- Hf$_4$TaN$_4$ (I4/m): GGA-PBEsol E$_f$ -1.63 eV/atom
- potassium sulphite (K$_2$SO$_3$) (P$\bar{3}$m1), $\mathrm{Ra_{K}}$ center (site 3 of 3), 1 in 12: r²SCAN (remark: doubtful: the cell's symmetry or starting geometry may have kept it from a lower structure) calculated largest energy gap near the Fermi level 4.591 eV, calculated highest occupied to lowest unoccupied eigenvalue gap 0.000 eV
- FrLuS2, (11-20) film, about 8 Å thick (on the ordered crystal's own axes): SG4 ionization energy 4.04 eV
- Ti$_3$TaIn$_2$(110) surface (P4/mmm), 9.3 Å film: r2SCAN+SOC workfunction 4.50 eV
- Sm-type metallic lithium: vdW-DF atomic volume 20.1 Å^3/atom [experiment: volume 21.06 Å³/atom (20 K, diffraction)]
- Sr$_2$IrNiO$_6$(100) surface (I4/m), 10.9 Å film: HSE maximum atom-resolved spin moment 1.711 Bohr magnetons
- Ca$_4$Ir (I4$_1$/amd), $\mathrm{Ni_{Ir}}$ center, 1 in 6: r²SCAN DOS within ~0.4 eV of E$_F$ 0.595 states/eV per atom
- SnSSe, sheet: rSCAN E$_{vac}$ − E$_{CBM}$ 5.22 eV
- ordered LiBiSe$_{0.75}$S$_{0.25}$ (Cm): SOGGA atomic volume 24.7 Å^3/atom
- ordered AgInSe$_{1.25}$S$_{0.75}$ (P1): MACE-MPA-0 (machine-learned potential) bulk modulus K 43 GPa
- Hf$_3$Se(010) surface (Cmcm), 10.2 Å film: N12 calculated E$_g$ 0.00 eV
- IrIn$_2$(101) surface (I4/mcm), 12.8 Å film: GGA-PBEsol DOS within ~0.2 eV of E$_F$ 0.535 states/eV per atom